Volume, by material and method

weberite Na2NiCrF7: calculated: SevenNet-l3i5+D3(BJ) (machine-learned potential) 12.68 Å³/atom; PET-OMat-S (machine-learned potential) 12.96 Å³/atom; DFT (PBEsol) 12.22 Å³/atom; r2SCAN meta-GGA 12.21 Å³/atom; HSE06 hybrid DFT 12.5 Å³/atom | expt.: 12.37 Å³/atom (diffraction)
TcCl4 (Pbca): calculated: r2SCAN+rVV10 24.29 Å³/atom | expt.: 24.69 Å³/atom (diffraction); 24.14 Å³/atom (100 K, diffraction)
Zn2MoO4(SeO3) (P21): calculated: DFT (PBE) 15.03 Å³/atom; HSE06 hybrid DFT 14.42 Å³/atom; DFT-LDA 13.06 Å³/atom; r2SCAN meta-GGA 13.91 Å³/atom; DFT (PBEsol) 13.89 Å³/atom | expt.: 13.87 Å³/atom (293 K, diffraction)
C6H8Cu2I2N2 (P-1): calculated: r2SCAN+rVV10 12.41 Å³/atom | expt.: 13.30 Å³/atom (298 K, diffraction)
SO3 (P21/c): calculated: optPBE-vdW 13.42 Å³/atom; PET-OMAD-S+D3(BJ) (machine-learned potential) 13.31 Å³/atom; SevenNet-0+D3(BJ) (machine-learned potential) 13.53 Å³/atom; SevenNet-l3i5+D3(BJ) (machine-learned potential) 13.65 Å³/atom; rVV10 13.22 Å³/atom | expt.: 13.78 Å³/atom (diffraction)
Ba(H2PO2)2 (Ccce): calculated: r2SCAN+D3(BJ) 12.95 Å³/atom; rev-vdW-DF2 13.27 Å³/atom; r2SCAN+rVV10 13.12 Å³/atom; MACE-MPA-0+D3(BJ) (machine-learned potential) 13.7 Å³/atom | expt.: 13.64 Å³/atom (296 K, diffraction)
L21 Fe2CrGa (Fm-3m): calculated: DFT (PBEsol) 11.04 Å³/atom | expt.: 12.35 Å³/atom (diffraction)
ZnS (R3m): calculated: r2SCAN meta-GGA 19.57 Å³/atom | expt.: 19.78 Å³/atom (diffraction)
LiZnP3O9 (P212121): calculated: r2SCAN meta-GGA 10.98 Å³/atom | expt.: 10.94 Å³/atom (296 K, diffraction)
Nd2(C4H4O4)2(C2O4)·2H2O (P-1): calculated: r2SCAN+rVV10 9.71 Å³/atom | expt.: 10.14 Å³/atom (291 K, diffraction)
C4H10CuN12 (P21/c): calculated: r2SCAN+rVV10 8.49 Å³/atom | expt.: 8.77 Å³/atom (90 K, diffraction)
C10H5Ag2N3O4 (Cc): calculated: r2SCAN+rVV10 10.65 Å³/atom | expt.: 11.31 Å³/atom (298 K, diffraction)
C11H14O3 (P1): calculated: r2SCAN+rVV10 8.12 Å³/atom | expt.: 8.74 Å³/atom (293 K, diffraction)
(C6H8N2)(C6I2F4) (P-1): calculated: r2SCAN+rVV10 12.16 Å³/atom | expt.: 12.79 Å³/atom (106 K, diffraction)
Sr5(BO3)3Br (C2221): calculated: PBE0 15 Å³/atom; r2SCAN meta-GGA 14.97 Å³/atom | expt.: 14.71 Å³/atom (diffraction)
M-Nb2O5 (I4/mmm): calculated: PET-OMat-S (machine-learned potential) 14.89 Å³/atom; r2SCAN+SOC 14.21 Å³/atom; HSE06 hybrid DFT 14.06 Å³/atom; r2SCAN meta-GGA 14.21 Å³/atom; DFT (PBEsol) 14.1 Å³/atom | expt.: 14.29 Å³/atom (diffraction)